With PBEsol, we obtain for copper indium diselenide in R3m (+1% [11-20] uniaxial strain) a calculated bandgap of 0.0 eV. In the lab, unstrained CuInSe2 (phase not stated) shows a band gap of 1.01 eV (300 K, slightly Cu-poor, about 23% Cu). Calculations on GeSe2 in I-42d (+1.5% uniaxial strain along [001]) with HSE06 yield a calculated bandgap of 2.5 eV. When unstrained GeSe2 (amorphous) is measured, the optical gap is 2.24 eV (298 K, approximate). With PBE+U, we obtain for HfNbTi₂O₈ in Cmm2 a calculated bandgap of 0.0 eV. With GW (G0W0 from PBE), we obtain for monoclinic indium monoselenide in C2/m a calculated bandgap of 1.1 eV. When InSe (γ, R3m) is measured, the band gap is 1.29 eV. With HSE06, we obtain for Na3ScI6 in Fm-3m (at 4.5 GPa) a calculated bandgap of 3.1 eV. Calculations on ordered Si₂.₅Ge₀.₅C₂ in I-4m2 (+1.5% axial strain along [001] at fixed cross-section) with r²SCAN yield a calculated bandgap of 0.0 eV. Calculations on MgCdGa₂Al₂O₈ in Imm2 (+2% [100] uniaxial strain) with HSE06@PBE yield a calculated bandgap of 4.4 eV. With revPBE, we obtain for La2MnNiO6 in Fm-3m a calculated bandgap of 0.6 eV. When La2MnNiO6 (monoclinic B-site ordered double perovskite, P21/c) is measured, the band gap is 1.42 eV (ceramic, UV-visible absorption). With revPBE+U, we obtain for copper indium oxide in R3m (at the lattice parameters of CuGaO₂) a calculated bandgap of 0.0 eV. Calculations on Cs₅RbBr₆ in P2/m with GW (G0W0 from PBE) yield a calculated bandgap of 6.5 eV. With PBE, we obtain for NbN in F-43m (on the lattice of HfN) a calculated bandgap of 0.0 eV. Experimentally, unstrained NbN (phase not stated) has a band gap of 0 eV (a metal, no gap). With GW (G0W0 from PBE), we obtain for cubic perovskite PbSnO3 in Pm-3m a calculated bandgap of 2.1 eV. Experiment gives PbSnO3 (Fd-3m) a band gap of 2.8 eV (powder, UV-vis diffuse reflectance). Calculations on ThCoPb in P-62m with PBEsol yield a calculated bandgap of 0.0 eV. Calculations on Ir2AgCuAl12 in P3m1 (at 10 GPa) with r²SCAN yield a calculated bandgap of 0.0 eV. With PBE, we obtain for BeBrCl in Ima2 a calculated bandgap of 5.8 eV. With r2SCANh, we obtain for In₃AlAs₂P₂ in Amm2 a calculated bandgap of 1.3 eV.